Computed values

orthorhombic Ti4SiC2 in #63 / DFT-r2SCAN / elongation of the equilibrium crystal shape: 1.1 / flatness of the minimum-surface-energy crystal shape: 1.02 / Wulff area fraction of the main facet family: 52 % / weighted surface energy γ̄ (Wulff shape): 2.17 J/m2 / ΔE_f (5 nm particle): -0.646 eV/atom / Wulff shape sphericity Ψ: 0.89
orthorhombic NaSi2N3 in #36 / DFT-r2SCAN / V/N: 10.5 Å3/atom; vs expt.: volume 10.59 Å³/atom (293 K, diffraction)